First-principles data

Task: estimate the r2SCAN+rVV10 result for the (110) face of CoGa₂Ir (P4/mmm) (8.3 Å film).
Answer: net spin moment 0.2 μB/atom

Task: estimate the PBEsol+DMFT result for Lu₂MnSe₄ (I4₁/amd).
Answer: max. long-lived d moment (PM state) 4.789 μB and largest instantaneous d-shell moment m_inst 4.811 μB

Task: estimate the HSE result for spinel Ag₂MoO₄.
Answer: theoretical bandgap 3.7 eV
Experiment gives it an optical gap of 3.38 eV (the highest of five samples, the lowest being 3.30 eV, at an unstated temperature, by diffuse reflectance, on a powder).

Q: What does GGA-PBEsol give for a (010) film of HCdOF (about 11 Å thick (on the ordered crystal's own axes), with Cl for the outermost F) (remark: doubtful)?
A: The separation between a replacement atom and the closest atom in the rest of the thin film is 2.073 angstrom.